Computed values

When trigonal InScN2 (space group #156) is calculated with SCAN, the calculated smallest direct gap is 1.766 eV.
When trigonal Ge11C (space group #156) is calculated with PBE, the volume is 21.9 Å³/atom.
When In2Ga2AsSb3 (space group R3m) is calculated with MACE-MPA-0 (machine-learned potential), the bulk modulus is 46 GPa.
When Cd6RuPtC2 (space group P4/mmm) is calculated with PBEsol, the density is 9.687 g/cm³, the mean distance to the nearest neighbour is 2.380 Å, the lattice constant a is 4.390 Å, the lattice constant c is 8.848 Å and the mean distance from the Cd site to its 2 nearest neighbours is 2.201 Å.
When monoclinic Mg2Zn3O5 (space group #8) (-2.4% biaxial strain parallel to (001)) is calculated with PBEsol, the volume is 11.6 Å³/atom.
We ran PW91 on hexagonal ReC2 (space group #194) and found that its volume is 9.7 Å³/atom.
When elemental silicon-I is calculated with Tersoff (force field), the volume is 20.0 Å³/atom. Experiment gives Si (Fd-3m) a volume of 20.02 Å³/atom (298 K, diffraction).
We ran PBE on monoclinic In3GaN4 (space group #8) (+2.4% biaxial strain in (001), no Poisson relaxation) and found that its calculated band gap is 0.00 eV.
When marcasite-type FeSe2 (space group Pnnm) (+2% biaxial strain in the (010) plane) is calculated with PBE, the volume is 17.3 Å³/atom. As measured, unstrained FeSe2 (Pnnm) has a volume of 16.51 Å³/atom (148 K, diffraction).
When orthorhombic HgZn3Te4 (space group #38) is calculated with Stillinger-Weber (force field), the volume is 29.6 Å³/atom.
We ran revPBE on rhombohedral MgZnO2 (space group #166) (remark: doubtful: it includes the strain energy of another functional's geometry) and found that its energy relative to the C2/m structure is 3.04 meV/atom.
We ran PBEsol on AuBiSe2 (space group R-3m) and found that its density of states within about 0.2 eV of the Fermi level is 0.271 states/eV per atom and its mean Fermi velocity is 7.124 10⁵ m/s.
When Rb2Cu3S4 (space group Fmmm) is calculated with SevenNet-0 (machine-learned potential), the lowest optical phonon at the zone centre (negative if imaginary) is 51.20 cm⁻¹.
When trigonal GeSi2 (space group #156) is calculated with PBEsol, the calculated band gap is 0.43 eV.
When monoclinic Mg4Zn3O7 (space group #8) is calculated with SevenNet-l3i5 (machine-learned potential), the formation energy is -2.11 eV/atom.
When orthorhombic ZrMoPCl (space group #25) is calculated with PBE+D3(BJ), the density of states within about 0.2 eV of the Fermi level is 0.459 states/eV per atom and the mean Fermi velocity is 2.672 10⁵ m/s.